Simulation summary

| compound | symmetry | case | theory | remark | result | observed |
|---|---|---|---|---|---|---|
| Ni2 Te1 Y2 | No. 187 | (0001) biaxial strain, ε_∥ = +2%, ε_⊥ = 0 | r²SCAN | without LO-TO splitting | highest zone-center phonon frequency 209 cm⁻¹ | - |
| C3 Cd1 N6 Sr2 | No. 12 | - | r²SCAN | - | density 3.579 g/cm³; mean distance to the nearest neighbour 1.559 Å; lattice constant a 6.629 Å; lattice constant b 11.45 Å; lattice constant c 5.468 Å; β of the conventional cell 114.3 ° | - |
| LaYNb2O8 | I-4 | - | PBEsol | - | static dielectric constant 20 | - |
| B1 Ga4 In1 Sb6 | No. 156 | - | PET-MAD-S 1.6+D3(BJ) (machine-learned potential) | - | shear modulus (Hill average) 30.37 GPa; Young's modulus (Hill average) 76.71 GPa; elastic constant C11 95.86 GPa; elastic constant C12 31.54 GPa; elastic constant C13 28.80 GPa; elastic constant C33 117.1 GPa | - |
| Hf1 N1 Nb2 | No. 129 | (001)-plane biaxial strain: +2% | r2SCAN+SOC | - | energy relative to the unstrained cell 10.87 meV/atom; mean in-plane stress, positive in tension 5.385 GPa | - |
| Hg3 S4 Zn1 | No. 160 | - | r²SCAN | - | density 6.790 g/cm³; mean distance to the nearest neighbour 2.467 Å; lattice constant a 4.077 Å; lattice constant c 40.53 Å; mean distance from the S site to its 4 nearest neighbours 2.512 Å | - |
| C1 Si5 | No. 187 | [1-100] axis strained uniaxially by -1% | MVS | - | density of states within about 0.4 eV of the Fermi level 0.094 states/eV per atom | - |
| As1 Ba1 Mn1 | No. 129 | - | PBEsol | - | density 5.718 g/cm³; mean distance to the nearest neighbour 2.664 Å; lattice constant a 3.891 Å; lattice constant c 10.25 Å; mean distance from the As site to its 4 nearest neighbours 2.402 Å | - |
| SrCu2Sn2 | C2/m | -1% uniaxial strain along [001] | PBEsol | - | density of states within about 0.2 eV of the Fermi level 0.408 states/eV per atom; energy relative to the unstrained cell 0.602 meV/atom; uniaxial stress, positive in tension -0.854 GPa | - |
| Al3 Sc2 Zn1 | No. 25 | - | MACE-MPA-0 (machine-learned potential) | - | formation energy -0.5 eV per atom | - |
| half-Heusler LiZnAs | F-43m | at 3 GPa | B1WC | - | calculated smallest direct gap 1.789 eV | LiZnAs (F-43m) at ambient pressure: band gap 1.51 eV (300 K, optical absorption edge) |
| cubic aluminum arsenide | - | - | sX-LDA | - | calculated smallest direct gap 2.472 eV | smallest direct gap 3.02 eV (zincblende, 300 K) |
| As1 S1 Sc2 | No. 194 | - | r²SCAN | - | formation energy -1.9 eV per atom | - |
| Ca6Se3O2 | C2/m | +1% biaxial strain in the (001) plane | r²SCAN | - | energy relative to the unstrained cell 1.662 meV/atom; mean in-plane stress, positive in tension 1.162 GPa | - |
| TaNb2SiC4 | P3m1 | at 4.5 GPa | PBEsol | - | density of states within about 0.2 eV of the Fermi level 0.446 states/eV per atom | - |
| CuGePO | R3m | - | PBEsol | - | bulk modulus 90 GPa | - |